DFT results

Formula; Space group; Case; observed; Theory; Remark; Calculated band gap [eV]
SrAgAs; P63/mmc; -; -; HSE06; -; 0.36
ordered ZnTe0.25Se0.75; R3m; -; -; HSE06; -; 1.48
Bi2Sn3Se6; Pnma; -; -; HSE06; -; 0.55
monoclinic lanthanum tantalate; -; -; -; HSE06; -; 5.06
BiAlTeO6; P312; -; -; HSE06; -; 3.88
Cs3OBr; P63/mmc; -; -; r²SCAN; -; 2.18
Ba2TiOF6; Cc; -; -; r²SCAN; -; 4.45
Li2GeTeO6; R3; no spin; Li2GeTeO6 (R3): band gap = 4.65 eV (powder, diffuse reflectance); r²SCAN; -; 2.71
farringtonite (magnesium phosphate); -; -; -; r²SCAN; -; 5.94
BiInTe; Pnma; -; -; HSE06; -; 0.96
BaZn(BO3)F; P-6; -; optical gap = 5.56 eV (UV cut-off); HSE06; -; 5.47
TlSc4S3; P63/mmc; -; -; r²SCAN; -; 0.00
AgGaTeS; Cc; -; -; HSE06; -; 1.63
rock-salt LiCl; Fm-3m; -; band gap = 9.4 eV; GW (G₀W₀@r2SCAN); -; 9.55
CeMnH4; Cmcm; -; -; HSE06; -; 2.52
SiPN3; P21; start: r²SCAN; -; GW (G₀W₀@r2SCAN); -; 6.78
antiperovskite lithium oxybromide; -; -; -; r²SCAN; -; 5.17
Ba3Bi2O8; R-3m; -; -; HSE06; -; 2.93
Sb3AsTe3; R-3m; -; -; HSE06; without spin-orbit coupling; 0.00
CuAuAl2S4; I-42m; -; -; HSE06; -; 2.15
TcRu3; P63/mmc; -; -; r²SCAN; -; 0.00
K2MgBr4; Cmmm; -; -; HSE06; -; 5.15
In2Zr3Te6; C2/m; -; -; HSE06; -; 0.00
silicon nitride imide; Cmc21; -; -; HSE06; -; 6.68